Calculated properties

r²SCAN+U run on orthorhombic calcium manganese oxide (Ca₃Mn₂O₇) (space group Cmc2₁) finished: largest site-resolved magnetic moment = 2.52 μ_B, Js = 0.00 T, energy of the lowest non-ferromagnetic order relative to the ferromagnetic state = -25 meV per magnetic atom
DFT (r2SCAN) run on orthorhombic titanium manganese boride (TiMn₂B₄) (space group Immm) finished: largest site-resolved magnetic moment = 2.36 μ_B, Js = 0.90 T, magnitude of the spin polarization at the Fermi level = 2 %, energy of the lowest non-ferromagnetic order relative to the ferromagnetic state = 25 meV per magnetic atom
DFT (r2SCAN) run on tetragonal Mn₃O₂F₄ (space group P4₂/mnm) finished: largest site-resolved magnetic moment = 4.18 μ_B, Js = 0.00 T, energy of the lowest non-ferromagnetic order relative to the ferromagnetic state = -40 meV per magnetic atom
DFT (r2SCAN) run on monoclinic magnesium cobalt oxide (Mg₂Co₃O₈) (space group C2/m) (remark: the magnetic order is undecided) finished: largest site-resolved magnetic moment = 0.74 μ_B, Js = 0.28 T, energy of the lowest non-ferromagnetic order relative to the ferromagnetic state = 0.0 meV per magnetic atom
DFT (r2SCAN) run on rhombohedral manganese ruthenium gallium germanide (Mn₂Ru₄GaGe) (space group R3̄m) finished: largest site-resolved magnetic moment = 3.19 μ_B, Js = 0.00 T, magnitude of the spin polarization at the Fermi level = 0.00 %, energy of the lowest non-ferromagnetic order relative to the ferromagnetic state = -73 meV per magnetic atom
r²SCAN+U run on CoF2 (space group P42/mnm) finished: largest site-resolved magnetic moment = 2.64 μ_B, Js = 0.00 T, energy of the lowest non-ferromagnetic order relative to the ferromagnetic state = -12 meV per magnetic atom; vs measured: ordered moment 2.57 μB (for Co, at a low temperature)
DFT (r2SCAN) run on cubic Ti₆AuIn intermetallic (space group Pm3̄) finished: largest site-resolved magnetic moment = 0.46 μ_B, Js = 0.00 T, magnitude of the spin polarization at the Fermi level = 0.00 %, energy of the lowest non-ferromagnetic order relative to the ferromagnetic state = -10 meV per magnetic atom
DFT (r2SCAN) run on perovskite PbRuO₃ (space group Pnma) finished: largest site-resolved magnetic moment = 1.11 μ_B, Js = 0.38 T, magnitude of the spin polarization at the Fermi level = 96 %, energy of the lowest non-ferromagnetic order relative to the ferromagnetic state = 30 meV per magnetic atom
r²SCAN+U run on NaCu6ScO8 (space group Pm-3) finished: largest site-resolved magnetic moment = 0.60 μ_B, Js = 0.00 T, energy of the lowest non-ferromagnetic order relative to the ferromagnetic state = -71 meV per magnetic atom
r²SCAN+U run on CaLaCrVO6 (space group Pc) finished: largest site-resolved magnetic moment = 2.32 μ_B, Js = 0.00 T
DFT (r2SCAN) run on monoclinic UFeGe (space group P21/m) (remark: the magnetic order is undecided) finished: largest site-resolved magnetic moment = 2.29 μ_B, Js = 0.00 T, magnitude of the spin polarization at the Fermi level = 0.00 %
DFT (r2SCAN) run on monoclinic iron aluminum silicide (Fe₅Al₄Si) (space group C2/m) finished: largest site-resolved magnetic moment = 2.00 μ_B, Js = 0.00 T, magnitude of the spin polarization at the Fermi level = 0.00 %, energy of the lowest non-ferromagnetic order relative to the ferromagnetic state = -187 meV per magnetic atom
DFT (r2SCAN) run on orthorhombic strontium iron oxide (Sr₃Fe₂O₅) (space group Immm) finished: largest site-resolved magnetic moment = 3.30 μ_B, Js = 0.00 T, energy of the lowest non-ferromagnetic order relative to the ferromagnetic state = -122 meV per magnetic atom; vs measured: ordered moment 2.76 μB (for Fe, 1.4 K, neutron powder diffraction)
DFT (r2SCAN) run on tetragonal NpRh₈ intermetallic (space group I4/mmm) finished: largest site-resolved magnetic moment = 2.10 μ_B, Js = 0.00 T, magnitude of the spin polarization at the Fermi level = 0.00 %, energy of the lowest non-ferromagnetic order relative to the ferromagnetic state = -54 meV per magnetic atom
DFT (r2SCAN) run on cubic CoNi₇ intermetallic (space group Fm3̄m) finished: largest site-resolved magnetic moment = 1.96 μ_B, Js = 0.95 T, magnitude of the spin polarization at the Fermi level = 72 %, energy of the lowest non-ferromagnetic order relative to the ferromagnetic state = 38 meV per magnetic atom
r²SCANh run on trigonal magnesium vanadium oxide (Mg₂VO₃) (space group P3̄m1) finished: largest site-resolved magnetic moment = 2.16 μ_B, Js = 0.00 T, energy of the lowest non-ferromagnetic order relative to the ferromagnetic state = -299 meV per magnetic atom
DFT (r2SCAN) run on tetragonal Mn₃Ru intermetallic (space group P4/mmm) finished: largest site-resolved magnetic moment = 3.69 μ_B, Js = 0.86 T, magnitude of the spin polarization at the Fermi level = 39 %, energy of the lowest non-ferromagnetic order relative to the ferromagnetic state = -369 meV per magnetic atom
DFT (r2SCAN) run on monoclinic MnI₂·2H₂O (space group C2/m) (remark: the magnetic order is undecided) finished: largest site-resolved magnetic moment = 4.13 μ_B, Js = 0.36 T, energy of the lowest non-ferromagnetic order relative to the ferromagnetic state = -2 meV per magnetic atom
DFT (r2SCAN) run on Ca2TiRuO6 (space group P21/c) finished: largest site-resolved magnetic moment = 1.13 μ_B, Js = 0.21 T, magnitude of the spin polarization at the Fermi level = 100 %, energy of the lowest non-ferromagnetic order relative to the ferromagnetic state = 19 meV per magnetic atom
DFT (r2SCAN) run on triclinic chromium oxide (Cr₆O₁₁) (space group P1̄) finished: largest site-resolved magnetic moment = 2.09 μ_B, Js = 1.00 T, energy of the lowest non-ferromagnetic order relative to the ferromagnetic state = 16 meV per magnetic atom
DFT (r2SCAN) run on Ag2FeSnS4 (space group I-4) finished: largest site-resolved magnetic moment = 3.27 μ_B, Js = 0.00 T, energy of the lowest non-ferromagnetic order relative to the ferromagnetic state = -12 meV per magnetic atom
DFT (r2SCAN) run on monoclinic actinium rhodium oxide (Ac₅Rh₂O₁₂) (space group C2/m) finished: largest site-resolved magnetic moment = 0.68 μ_B, Js = 0.00 T, energy of the lowest non-ferromagnetic order relative to the ferromagnetic state = -5 meV per magnetic atom
DFT (r2SCAN) run on Sc3S (space group Cmcm) (remark: the magnetic order is undecided) finished: largest site-resolved magnetic moment = 0.16 μ_B, Js = 0.00 T, magnitude of the spin polarization at the Fermi level = 0.00 %, energy of the lowest non-ferromagnetic order relative to the ferromagnetic state = -2 meV per magnetic atom
r²SCAN+U run on Ca8Fe5Al3O20 (space group Pm) finished: largest site-resolved magnetic moment = 3.88 μ_B, Js = 0.00 T, energy of the lowest non-ferromagnetic order relative to the ferromagnetic state = -208 meV per magnetic atom